Computed values

crystal	symmetry	experiment	functional	volume [Å³/atom]
orthorhombic FeB4	-	volume 7.28 Å³/atom (diffraction)	MACE-MPA-0 (machine-learned potential)	7.0
BaSrCa4F12	C2/m	-	LDA	14.0
CsCl-type VMn	-	volume 12.19 Å³/atom (diffraction)	PBE	11.9
hexagonal InGaO3	P63/mmc	volume 11.42 Å³/atom (diffraction)	PBEsol	11.5
Mg3BeO4	Cm	-	PBE	10.8
NiAs-type PtSn	P63/mmc	volume 19.81 Å³/atom (diffraction)	MACE-MPA-0 (machine-learned potential)	20.9
InGa2PAs2	Imm2	-	PBEsol	23.5
Ba2Ag4HfZrO8	P-1	-	PBEsol	17.7
Sb3GaSe2S2Te2	Cm	-	vdW-DF-C09	26.5
Cd3SSe2	P-3m1	-	PET-MAD-S 1.6 (machine-learned potential)	22.0
LiTiO2	P4/mmm	-	MACE-MPA-0 (machine-learned potential)	9.0
NaLiH4N2	Fdd2	-	PBEsol	9.0
In3NP2	P3m1	-	PBEsol	21.9
rock salt SnS	-	volume 24.39 Å³/atom (diffraction)	PET-MAD-S 1.6 (machine-learned potential)	24.7
Au3In2Ga4	P-3m1	-	MACE-MPA-0 (machine-learned potential)	21.6
BiCl3	Pm-3m	BiCl3 (Pna21): volume 27.58 Å³/atom (diffraction)	PBEsol	38.7